{"compound": "Ta2AgLiO6", "space_group": "No. 146", "method": "MACE-MPA-0 (machine-learned potential)", "elastic stiffness coefficient c44 [GPa]": 57.70, "ν (Hill average)": 0.258, "longitudinal acoustic velocity (polycrystalline average) [km s⁻¹]": 4.990, "transverse wave speed cT in a polycrystalline solid [km s⁻¹]": 2.848, "Debye temperature from elastic constants [K]": 412.6}
{"compound": "ordered CdS0.6Te0.4", "space_group": "No. 160", "method": "PET-OMat-S (machine-learned potential)", "elastic stiffness coefficient c44 [GPa]": 12.48, "ν (Hill average)": 0.351, "longitudinal acoustic velocity (polycrystalline average) [km s⁻¹]": 3.533, "transverse wave speed cT in a polycrystalline solid [km s⁻¹]": 1.694, "Debye temperature from elastic constants [K]": 182.5}
{"compound": "Nb2Ni3Ag", "space_group": "R-3m", "method": "PET-OMat-S (machine-learned potential)", "elastic stiffness coefficient c44 [GPa]": 61.39, "ν (Hill average)": 0.330, "longitudinal acoustic velocity (polycrystalline average) [km s⁻¹]": 5.430, "transverse wave speed cT in a polycrystalline solid [km s⁻¹]": 2.733, "Debye temperature from elastic constants [K]": 376.4}
{"compound": "Zn2InScO5", "space_group": "P63/mmc", "method": "SevenNet-l3i5 (machine-learned potential)", "elastic stiffness coefficient c44 [GPa]": 44.47, "ν (Hill average)": 0.343, "longitudinal acoustic velocity (polycrystalline average) [km s⁻¹]": 6.204, "transverse wave speed cT in a polycrystalline solid [km s⁻¹]": 3.034, "Debye temperature from elastic constants [K]": 431.4}
{"compound": "HfZrN2", "space_group": "P-6m2", "method": "PET-OMAD-S (machine-learned potential)", "elastic stiffness coefficient c44 [GPa]": 140.3, "ν (Hill average)": 0.239, "longitudinal acoustic velocity (polycrystalline average) [km s⁻¹]": 6.370, "transverse wave speed cT in a polycrystalline solid [km s⁻¹]": 3.732, "Debye temperature from elastic constants [K]": 545.2}
{"compound": "In2Pt", "space_group": "No. 140", "method": "PET-OMat-S (machine-learned potential)", "elastic stiffness coefficient c44 [GPa]": 16.61, "ν (Hill average)": 0.374, "longitudinal acoustic velocity (polycrystalline average) [km s⁻¹]": 3.323, "transverse wave speed cT in a polycrystalline solid [km s⁻¹]": 1.490, "Debye temperature from elastic constants [K]": 181.0}
{"compound": "fcc Pt", "method": "PBE", "elastic stiffness coefficient c44 [GPa]": 63.98, "ν (Hill average)": 0.397, "longitudinal acoustic velocity (polycrystalline average) [km s⁻¹]": 3.958, "transverse wave speed cT in a polycrystalline solid [km s⁻¹]": 1.633, "Debye temperature from elastic constants [K]": 220.2, "observed": "C44 = 76.5 GPa (single crystal, 300 K), Poisson's ratio = 0.39 (298 K, annealed), longitudinal speed of sound = 4.08 km/s (polycrystal), transverse speed of sound = 1730 m/s (293 K), Debye temperature = 225 K"}
{"compound": "Au", "space_group": "Fm-3m", "method": "r2SCAN", "elastic stiffness coefficient c44 [GPa]": 29.30, "ν (Hill average)": 0.436, "longitudinal acoustic velocity (polycrystalline average) [km s⁻¹]": 3.140, "transverse wave speed cT in a polycrystalline solid [km s⁻¹]": 1.054, "Debye temperature from elastic constants [K]": 136.7, "observed": "C44 = 42.3 GPa (single crystal, 298 K), Poisson's ratio = 0.44 (293 K), longitudinal speed of sound = 3.2 km/s, transverse speed of sound = 1.2 km/s (polycrystal, 295 K), Debye temperature = 165 K (fcc)"}
{"compound": "Fe2RuLaO6", "space_group": "No. 146", "method": "PET-OMat-S (machine-learned potential)", "elastic stiffness coefficient c44 [GPa]": 45.62}
{"compound": "Ag2GeWSe6", "space_group": "R3", "method": "PET-OMat-S (machine-learned potential)", "elastic stiffness coefficient c44 [GPa]": 3.95}
{"compound": "ordered Ta0.25Nb0.75N", "space_group": "No. 187", "method": "PET-OMAD-S (machine-learned potential)", "elastic stiffness coefficient c44 [GPa]": 183.4, "ν (Hill average)": 0.239, "longitudinal acoustic velocity (polycrystalline average) [km s⁻¹]": 7.434, "transverse wave speed cT in a polycrystalline solid [km s⁻¹]": 4.354, "Debye temperature from elastic constants [K]": 653.0}
{"compound": "HfMn4Al8", "space_group": "I4/mmm", "method": "MACE-MPA-0 (machine-learned potential)", "elastic stiffness coefficient c44 [GPa]": 66.12}
{"compound": "Zn2MgSe3", "space_group": "No. 156", "method": "MACE-MPA-0+D3(BJ) (machine-learned potential)", "elastic stiffness coefficient c44 [GPa]": 16.43}
{"compound": "ordered Hg0.5Zn0.5Se", "space_group": "No. 186", "system": "in the unit cell of HgZnS2", "method": "Stillinger-Weber (force field)", "elastic stiffness coefficient c44 [GPa]": 28.66, "ν (Hill average)": 0.381, "longitudinal acoustic velocity (polycrystalline average) [km s⁻¹]": 3.939, "transverse wave speed cT in a polycrystalline solid [km s⁻¹]": 1.729, "Debye temperature from elastic constants [K]": 206.4}
{"compound": "ordered Hg0.5Zn0.5S", "space_group": "No. 156", "method": "Stillinger-Weber (force field)", "elastic stiffness coefficient c44 [GPa]": 22.92}
{"compound": "In4CdAs4Te", "space_group": "No. 160", "method": "MACE-MPA-0 (machine-learned potential)", "elastic stiffness coefficient c44 [GPa]": 14.53, "ν (Hill average)": 0.335, "longitudinal acoustic velocity (polycrystalline average) [km s⁻¹]": 3.673, "transverse wave speed cT in a polycrystalline solid [km s⁻¹]": 1.829, "Debye temperature from elastic constants [K]": 194.4}
{"compound": "Ga2InLuO6", "space_group": "No. 146", "method": "MACE-MPA-0 (machine-learned potential)", "elastic stiffness coefficient c44 [GPa]": 68.08, "ν (Hill average)": 0.321, "longitudinal acoustic velocity (polycrystalline average) [km s⁻¹]": 6.017, "transverse wave speed cT in a polycrystalline solid [km s⁻¹]": 3.091, "Debye temperature from elastic constants [K]": 454.6}
{"compound": "B1 ScS", "method": "r2SCAN", "elastic stiffness coefficient c44 [GPa]": 39.48, "ν (Hill average)": 0.260, "longitudinal acoustic velocity (polycrystalline average) [km s⁻¹]": 7.210, "transverse wave speed cT in a polycrystalline solid [km s⁻¹]": 4.104, "Debye temperature from elastic constants [K]": 521.5}
{"compound": "CoCuAl", "space_group": "P3m1", "method": "SevenNet-0 (machine-learned potential)", "elastic stiffness coefficient c44 [GPa]": 56.61, "ν (Hill average)": 0.337, "longitudinal acoustic velocity (polycrystalline average) [km s⁻¹]": 5.716, "transverse wave speed cT in a polycrystalline solid [km s⁻¹]": 2.834, "Debye temperature from elastic constants [K]": 410.0}
{"compound": "NiAgCu2", "space_group": "R-3m", "method": "EAM (force field)", "elastic stiffness coefficient c44 [GPa]": 27.21, "ν (Hill average)": 0.382, "longitudinal acoustic velocity (polycrystalline average) [km s⁻¹]": 4.107, "transverse wave speed cT in a polycrystalline solid [km s⁻¹]": 1.793, "Debye temperature from elastic constants [K]": 254.1}
{"compound": "ordered Si0.5Ge0.5", "space_group": "No. 164", "system": "in the unit cell of SiSn", "method": "PBE", "elastic stiffness coefficient c44 [GPa]": 32.70, "ν (Hill average)": -0.091, "longitudinal acoustic velocity (polycrystalline average) [km s⁻¹]": 4.714, "transverse wave speed cT in a polycrystalline solid [km s⁻¹]": 3.469, "Debye temperature from elastic constants [K]": 368.5}
{"compound": "Cr2WVN2", "space_group": "No. 99", "method": "PET-OMat-S (machine-learned potential)", "elastic stiffness coefficient c44 [GPa]": 118.9, "ν (Hill average)": 0.277, "longitudinal acoustic velocity (polycrystalline average) [km s⁻¹]": 7.130, "transverse wave speed cT in a polycrystalline solid [km s⁻¹]": 3.962, "Debye temperature from elastic constants [K]": 604.6}
{"compound": "SI2", "space_group": "No. 136", "method": "r2SCAN+D3(BJ)", "elastic stiffness coefficient c44 [GPa]": 0.09}
{"compound": "Li3InO2", "space_group": "No. 166", "method": "SevenNet-0 (machine-learned potential)", "remark": "doubtful: it relaxed to a cell whose proportions differ from the given one's by over 8%", "elastic stiffness coefficient c44 [GPa]": 1.16}
{"compound": "BaGeMoO6", "space_group": "P312", "method": "PET-MAD-S 1.6 (machine-learned potential)", "elastic stiffness coefficient c44 [GPa]": 31.72, "ν (Hill average)": 0.336, "longitudinal acoustic velocity (polycrystalline average) [km s⁻¹]": 5.434, "transverse wave speed cT in a polycrystalline solid [km s⁻¹]": 2.700, "Debye temperature from elastic constants [K]": 370.1}
{"compound": "Cd3Zn3Se2Te4", "space_group": "P3m1", "method": "PET-MAD-S 1.6 (machine-learned potential)", "elastic stiffness coefficient c44 [GPa]": 14.33}
{"compound": "ordered Sc0.5In0.25Al0.25N", "space_group": "No. 160", "method": "PET-MAD-S 1.6 (machine-learned potential)", "elastic stiffness coefficient c44 [GPa]": 131.1, "ν (Hill average)": 0.230, "longitudinal acoustic velocity (polycrystalline average) [km s⁻¹]": 8.540, "transverse wave speed cT in a polycrystalline solid [km s⁻¹]": 5.056, "Debye temperature from elastic constants [K]": 753.5}
{"compound": "Nb8C5", "space_group": "No. 166", "method": "SevenNet-l3i5 (machine-learned potential)", "elastic stiffness coefficient c44 [GPa]": 79.74}
{"compound": "Ga6AlSb7", "space_group": "R3m", "method": "PET-OMat-S (machine-learned potential)", "elastic stiffness coefficient c44 [GPa]": 26.69}
{"compound": "ordered KCl0.5Br0.5", "space_group": "No. 123", "method": "MACE-MPA-0 (machine-learned potential)", "elastic stiffness coefficient c44 [GPa]": 3.28, "ν (Hill average)": 0.294, "longitudinal acoustic velocity (polycrystalline average) [km s⁻¹]": 3.159, "transverse wave speed cT in a polycrystalline solid [km s⁻¹]": 1.706, "Debye temperature from elastic constants [K]": 181.7}
{"compound": "Sr2MnSnO6", "space_group": "P4/mmm", "method": "CHGNet 0.3.0 (machine-learned potential)", "remark": "not the ground state", "elastic stiffness coefficient c44 [GPa]": 59.20, "ν (Hill average)": 0.282, "longitudinal acoustic velocity (polycrystalline average) [km s⁻¹]": 6.033, "transverse wave speed cT in a polycrystalline solid [km s⁻¹]": 3.326, "Debye temperature from elastic constants [K]": 470.5}
{"compound": "NiAlCo", "space_group": "P3m1", "method": "SevenNet-0 (machine-learned potential)", "elastic stiffness coefficient c44 [GPa]": 75.90, "maximum zone-centre vibrational frequency of the computational cell [cm-1]": 389.9, "ν (Hill average)": 0.340, "longitudinal acoustic velocity (polycrystalline average) [km s⁻¹]": 5.926, "transverse wave speed cT in a polycrystalline solid [km s⁻¹]": 2.915, "Debye temperature from elastic constants [K]": 428.3}